Measurements on NaCrS2 (R-3m) find an ordered moment of 2.48 μB (for Cr, powder neutron diffraction). PW91 predicts that O3-type NaCrS2 (R-3m) has a largest spin moment on one atom of 2.761 μB. DFT (LDA) gives Mg2SnGeO4 (Cm) a volume of 12.1 Å³ per atom. DFT-r2SCAN gives the titanium iridium nickel silicide Ti2IrNiSi2 (P21/m) (-0.75% [001] uniaxial strain) an energy relative to the unstrained cell of 0.701 meV/atom and a uniaxial stress, positive in tension of -1.887 GPa. DFT-PBE predicts that the indium aluminum nitride InAlN2 (Pmn21) (under 6 GPa) (remark: without LO-TO splitting) has a highest zone-center phonon of 740 cm⁻¹. As measured, unstrained InGaO3 (P63/mmc) has a volume of 11.42 Å³/atom (diffraction). r²SCAN+rVV10 gives InGaO3 (R-3) (+2% biaxial strain in the (0001) plane) a volume of 11.3 Å³ per atom. r²SCAN+D4 gives AuInSSe (R3m) a density of states within about 0.2 eV of the Fermi level of 0.436 states/eV per atom and a mean Fermi velocity of 5.071 10⁵ m/s. DFT-PBE predicts that α-Sn ([001] axis strained by +1.6%, remaining dimensions unchanged) has a density of states within about 0.2 eV of the Fermi level of 0.096 states/eV per atom, an energy relative to the unstrained cell of 1.514 meV/atom and a uniaxial stress, positive in tension of 0.829 GPa. DFT-PBEsol predicts that the gallium aluminum nitride GaAlN2 (Pmn21) (remark: without LO-TO splitting) has a highest zone-center phonon of 714 cm⁻¹. DFT (LDA) gives the zirconium rhenium sulfide ZrReS4 (P-6m2) (under 2 GPa) a density of states within about 0.2 eV of the Fermi level of 0.599 states/eV per atom. PET-MAD-S 1.6 (machine-learned potential) gives Ti4C3Si MAX phase a bulk modulus of 191 GPa. PET-MAD-S 1.6 (machine-learned potential) gives La2Ag4AlGa (R-3m) an elastic constant C11 of 61.84 GPa, an elastic constant C12 of 75.27 GPa, an elastic constant C13 of 60.28 GPa, an elastic constant C33 of 100.1 GPa and an elastic constant C44 of 4.74 GPa. Measurements on MgF2 (P42/mnm) at ambient pressure find a volume of 10.88 Å³/atom (diffraction). DFT-PBEsol predicts that sellaite (MgF2) (under 7.5 GPa) has a volume of 10.2 Å³ per atom. Measurements on ZrO2 (monoclinic, P21/c) find a highest zone-centre phonon of 757 cm⁻¹ (highest Raman-active mode, Raman spectroscopy). DFT-PBEsol gives fluorite ZrO2 (remark: without LO-TO splitting) a highest zone-center phonon of 571 cm⁻¹. DFT-PBEsol predicts that Ge7Si (P3m1) has a formation energy of 0.01 eV per atom. r²SCANh gives HfCl4 (P2/c) a calculated band gap of 5.07 eV. DFT-r2SCAN gives anhydrite (CaSO4) (Cmcm) (-1.6% [100] uniaxial strain) an electron effective mass of 0.52 electron masses. When unstrained MgO (fcc, Fm-3m) is measured, a = 4.2 Å. When unstrained MgO (periclase, Fm-3m) is measured, the density is 3.6 g/cm³ (298 K). DFT-PBEsol predicts that the magnesium oxide MgO ((111) plane strained biaxially by -1.5%) has a lattice constant a of 4.175 Å, a density of 3.679 g/cm³, a mean distance to the nearest neighbour of 2.088 Å, a shortest distance from Mg to its first shell of neighbours of 2.088 Å, a longest distance from Mg to its first shell of neighbours of 2.088 Å and a strain normal to the (111) plane of 0.537 %. DFT-HSE06 predicts that HgZn2STe2 (P3m1) has a calculated band gap of 0.25 eV. PET-OMat-S (machine-learned potential) gives FeCoPt2 intermetallic (Cmmm) (strained +4.5% in shear between [001] and [010]) an energy relative to the unstrained cell of 9.678 meV/atom and a shear stress of 5.005 GPa. PET-OMat-S (machine-learned potential) predicts that V5B2Si T2 phase ((100) plane strained biaxially by +1.6%) has an energy relative to the unstrained cell of 8.506 meV/atom and a mean in-plane stress, positive in tension of 7.389 GPa. MACE-MPA-0 (machine-learned potential) predicts that L12 InPt3 has a shear modulus (Hill average) of 59.25 GPa, a Young's modulus (Hill average) of 160.9 GPa, an elastic constant C11 of 243.4 GPa, an elastic constant C12 of 161.6 GPa, an elastic constant C44 of 75.98 GPa and a Poisson's ratio (Hill average) of 0.358. DFT-PBE gives SbPO5 (Cc) a lowest optical phonon at the zone centre (negative if imaginary) of 47.51 cm⁻¹. DFT-PBEsol predicts that PbSn intermetallic (R-3m) has a volume of 28.3 Å³ per atom. RPBE predicts that an ultrathin sheet of vanadium iron bromide VFeBr6 has a largest spin moment on one atom of 3.723 μB. DFT-PBE gives the hafnium platinum silicide HfPt3Si4 (Pm) (+0.8% [100] uniaxial strain) a density of states within about 0.2 eV of the Fermi level of 0.505 states/eV per atom, an energy relative to the unstrained cell of 0.405 meV/atom and a uniaxial stress, positive in tension of 1.004 GPa. LDA (VWN) gives Si-III (remark: doubtful: it includes the strain energy of another functional's geometry) an energy relative to the Cmcm structure of 22.45 meV/atom. GFN1-xTB (tight binding) predicts that the indium gallium aluminum nitride In4GaAlN6 (Cm) (-1% [001] uniaxial strain) has a volume of 15.5 Å³ per atom. MACE-MPA-0+D3(BJ) (machine-learned potential) gives the yttrium scandium nitride Y2Sc3N5 (C2/m) a shear modulus (Hill average) of 148.7 GPa and a Young's modulus (Hill average) of 353.7 GPa. PET-OMAD-S (machine-learned potential) gives W2MoGeSi5 (Cm) a formation energy of -0.42 eV per atom. DFT-PBEsol predicts that Cd3SeTe2 (P-3m1) has a lattice constant a of 4.139 Å, a lattice constant c of 10.31 Å, a density of 7.287 g/cm³ and a mean distance to the nearest neighbour of 2.918 Å. PBE+U gives the copper manganese tin oxide Cu2MnSnO4 (I-42m) a largest spin moment on one atom of 4.445 μB. DFT-PBEsol gives the indium aluminum arsenide InAlAs2 (P3m1) a shear modulus (Hill average) of 31.20 GPa, a Young's modulus (Hill average) of 80.36 GPa, an elastic constant C11 of 107.9 GPa, an elastic constant C12 of 45.30 GPa and an elastic constant C13 of 33.29 GPa.